Computed values

| crystal | symmetry | system | method | result | experiment |
|---|---|---|---|---|---|
| HfWMo2N4 | P2/m | +1.5% biaxial strain in the (100) plane | DFT (PBE) | density of states within about 0.2 eV of the Fermi level 0.454 states/eV per atom; energy relative to the unstrained cell 9.809 meV/atom; mean in-plane stress, positive in tension 9.936 GPa | - |
| Co | Fm-3m | -0.5% uniaxial strain along [110] | optB88-vdW | density of states within about 0.2 eV of the Fermi level 1.142 states/eV per atom; mean Fermi velocity 3.722 10⁵ m/s; spin polarisation near the Fermi level -72.97 %; largest spin moment on one atom 1.593 μB | Co (cubic close-packed (fcc), nanocrystalline, Fm-3m): ordered moment = 1.8 μB (film, 21.6 nm, for Co, 300 K, SQUID magnetometry) |